{"compound": "(NS2)(AsF6)", "space_group": "C2/m", "system": "(11-1) surface", "method": "RPBE", "RPBE adsorption energy of H [eV]": 0.51}
{"compound": "trigonal RbSc2Ti3N6", "space_group": "P3m1", "method": "DFT (r2SCAN)", "bulk modulus B_0 [GPa]": 187}
{"compound": "isomertieite (Pd11Sb2As2)", "method": "DFT (r2SCAN)", "V/N [Å³/atom]": 16}
{"compound": "NiAs-type PtSb", "space_group": "P63/mmc", "method": "r2SCAN-L", "calculated VBM–CBM gap [eV]": 0.0, "expt.": "band gap = 0 eV (B8_1, a metal, no gap)"}
{"compound": "trigonal Li6TlLa3Te8", "space_group": "P-3m1", "method": "hybrid DFT (HSE06)", "calculated minimum direct energy gap [eV]": 1.54, "calculated energy gap including spin-orbit interaction [eV]": 1.19}
{"compound": "CdI2-type GeI2", "method": "DD-r2SCANH with spin-orbit coupling", "calculated VBM–CBM gap [eV]": 2.7, "expt.": "band gap = 2.59 eV (optical measurement)"}
{"compound": "tetragonal Rh2TiSn", "space_group": "I4/mmm", "method": "DFT (PBEsol)", "magnetic moment per atom [Bohr magnetons per atom]": 0.0}
{"compound": "CeUSb2", "space_group": "Fd-3m", "method": "DFT (r2SCAN)", "formation energy per atom [eV/atom]": -1.1}
{"compound": "monoclinic BaRhPdBi2", "space_group": "P21/m", "system": "(103) slab", "method": "r2SCAN+rVV10", "surface energy per unit area [J/m²]": 0.9}
{"compound": "monoclinic CaAl3SiN5", "space_group": "P21", "method": "DD-r2SCANH", "calculated VBM–CBM gap [eV]": 6.0}
{"compound": "orthorhombic Pd2S3", "space_group": "Pmmn", "method": "vdW-DF3-opt2", "formation energy per atom [eV/atom]": -0.3}
{"compound": "rhombohedral BiAl(BO3)2", "space_group": "R-3", "method": "hybrid DFT (HSE06)", "calculated VBM–CBM gap [eV]": 5.6}
{"compound": "monoclinic LiSr2Mg2ScN4", "space_group": "P21/c", "method": "r2SCAN+U ΔSCF, scaled to measurement", "estimated position of the lowest-energy 4f–5d absorption of trivalent cerium [eV]": 1.82}
{"compound": "rhombohedral BaPbTe2", "space_group": "R-3m", "method": "r2SCAN+rVV10", "formation energy per atom [eV/atom]": -1.3}
{"compound": "Hf3CN2", "space_group": "Immm", "method": "DFT (r2SCAN)", "formation energy per atom [eV/atom]": -1.7}
{"compound": "Na6SeS5", "space_group": "P31m", "method": "DFT (r2SCAN)", "r2SCAN-calculated ε_inf": 3.69}
{"compound": "orthorhombic TaZnGaAl", "space_group": "Pmmm", "method": "DFT (r2SCAN)", "modulus of rigidity [GPa]": 75, "Young's modulus of elasticity [GPa]": 192}
{"compound": "hexagonal CaNi5Pt42", "space_group": "P-6m2", "method": "DFT (r2SCAN)", "calculated density [g/cc]": 19.58, "atomisation energy per atom [eV/atom]": 5.59, "DOS(E_F) [per eV per atom]": 1.26}
{"compound": "trigonal Ta4Sn2C3", "space_group": "P-3m1", "method": "DFT (r2SCAN)", "calculated density [g/cc]": 11.57, "atomisation energy per atom [eV/atom]": 7.25, "DOS(E_F) [per eV per atom]": 0.30}
{"compound": "orthorhombic KSr2Y2Ge2O8(AsO4)", "space_group": "Ibca", "system": "gallium-for-germanium substitution (Ga_Ge)", "method": "the study of a defect (r2SCAN, against HSE06's band edges, with one trapped carrier's self-interaction removed)", "impurity formation energy for a Fermi level at the center of the band gap [eV]": 0.88}
{"compound": "hexagonal Al2Mo3N6", "space_group": "P6322", "method": "DFT (r2SCAN)", "calculated VBM–CBM gap [eV]": 0.6}
{"compound": "erlichmanite (OsS2)", "method": "TASK", "calculated difference between the minimum direct gap and the fundamental gap with the TASK functional [eV]": 0.32}
{"compound": "hexagonal LiNbO2", "space_group": "P-6m2", "method": "DFT (r2SCAN)", "bulk modulus B_0 [GPa]": 163}
{"compound": "triclinic AgBi2TaO4(TeO3)2", "space_group": "P-1", "method": "hybrid DFT (HSE06)", "magnetic moment per atom [Bohr magnetons per atom]": 0.0}
{"compound": "trigonal Zr5In4C4", "space_group": "P-3m1", "system": "(0001) slab", "method": "DFT (r2SCAN)", "surface energy per unit area [J/m²]": 0.2}
{"compound": "monoclinic Ta35MoN18", "space_group": "Cm", "system": "(100) slab", "method": "DFT (r2SCAN)", "surface energy per unit area [J/m²]": 3.0}
{"compound": "hexagonal TaMo2C3", "space_group": "P63/mmc", "method": "a learned potential, quasi-harmonic to first order, on a structure that the potential relaxed and DFT didn't", "orientationally averaged coefficient of linear thermal expansion α at 300 K from a machine-learned interatomic potential [ppm/K]": 4.7, "average linear CTE (300–1000 K, MLIP) [ppm/K]": 5.8, "Grüneisen γ (300 K, ML potential)": 1.72, "constant-volume temperature derivative of pressure at 300 K from a machine-learned force field [MPa/K]": 4.83, "linear thermal expansion coefficient along the a axis at 300 K from a machine-learning potential [ppm/K]": 4.4, "α_b (300 K, MLIP) [ppm/K]": 4.4}
{"compound": "Sc3IrIn5", "space_group": "P-62m", "method": "DFT (r2SCAN)", "modulus of rigidity [GPa]": 40, "Young's modulus of elasticity [GPa]": 103}
{"compound": "monoclinic Zn3Ge5Re4O6N10", "space_group": "Cm", "system": "(20-1) slab", "method": "DFT (r2SCAN)", "remark": "may be polar", "surface energy per unit area [J/m²]": 1.8}
{"compound": "cubic BaPdAl", "space_group": "P213", "method": "DFT (r2SCAN)", "magnetic moment per atom [Bohr magnetons per atom]": 0.0}
{"compound": "(SF6)(F2)", "space_group": "C2/m", "system": "(11-3) surface", "method": "r2SCAN+rVV10", "surface energy per unit area [J/m²]": 0.1}
{"compound": "orthorhombic CsBa7Hf8N16", "space_group": "Amm2", "method": "DFT (r2SCAN)", "formation energy per atom [eV/atom]": -1.5}